Simulation summary

Experimentally, Sr2CaWO6 (P21/c) has a band gap of 3.51 eV (double perovskite, powder, optical gap quoted from earlier work) and a band gap of 3.6 eV (powder, diffuse reflectance). double perovskite Sr2CaWO6 (P21/c) was studied in DFT-HSE06, where its calculated least direct gap equals 4.70 eV, its calculated band gap with spin-orbit coupling equals 4.61 eV and its calculated least direct gap with spin-orbit coupling equals 4.66 eV.

Within DFT-r2SCAN, C1 Ca2 Mo2 Si2 (C2/m) is found to have an interband ε2 (0.5 eV) of 42, an interband ε2 (0.75 eV) of 26, an interband ε2 (1 eV) of 17, an interband ε2 (1.25 eV) of 17, an interband ε2 (1.5 eV) of 16 and an interband ε2 (2 eV) of 16.

Rh1 Ru1 Si1 Zn1 (F-43m) was studied in DFT-r2SCAN, where its plasma frequency equals 6.37 eV, its rms Fermi velocity equals 9.04 ×10⁵ m/s and its resistivity times mean free path equals 11.0 ×10⁻¹⁶ Ω m².

Within r2SCAN+U+rVV10, K2LiTiBr6 (P21/c) is found to have an electrons per atom (filled shells, K 3p) of 6.0, a band centre from the valence band top (filled shells, K 3p) of -12.71 eV, an electrons per atom (filled shells, Ti 3d) of 2.4, a band centre from the valence band top (filled shells, Ti 3d) of -2.13 eV, an electrons per atom (filled shells, Br 4p) of 5.6 and a band centre from the valence band top (filled shells, Br 4p) of -2.28 eV.

Fe5 Si3 (Im-3m) was studied in DFT-r2SCAN, where its interband ε2 (0.5 eV) equals 27, its interband ε2 (0.75 eV) equals 16, its interband ε2 (1 eV) equals 12, its interband ε2 (1.25 eV) equals 13, its interband ε2 (1.5 eV) equals 14 and its interband ε2 (2 eV) equals 34.

Within DFT-r2SCAN, Cu1 In1 Zr2 (I4/mmm) is found to have a field gradient Vzz (Cu) of 0.14 ×10²¹ V/m², a field gradient's asymmetry (Cu) of 0.00, a quadrupole coupling size (Cu) of 0.745 MHz, a highest NQR line (Cu) of 0.373 MHz, a field gradient Vzz (In) of 0.79 ×10²¹ V/m² and a field gradient's asymmetry (In) of 0.00.

Within DFT-r2SCAN, Mg5ZrAu4 (P4/mmm) is found to have a mean Bader basin volume (Mg) of 6.3 Å³, a mean Bader basin volume (Zr) of 33.8 Å³ and a mean Bader basin volume (Au) of 30.0 Å³.

Within DFT-r2SCAN, As2 Cr1 Hf1 (P-3m1) is found to have a largest spin moment within a sphere of 3.03 μB.

Within DFT-r2SCAN, Ce4 Ni1 O1 S6 (P63mc) is found to have a calculated band gap of 0.00 eV.

C1 P2 Ta4 (P-62m) was studied in DFT-r2SCAN, where its volume equals 14.3 Å³ per atom.

Au3 Pd3 Zr2 (R32) was studied in DFT-r2SCAN, where its states at Fermi level with spin-orbit coupling equals 0.37 per eV per atom.

Within r2SCAN+rVV10, Cu1 K1 Sn1 Te3 (P21/m) is found to have a formation energy of -0.47 eV per atom.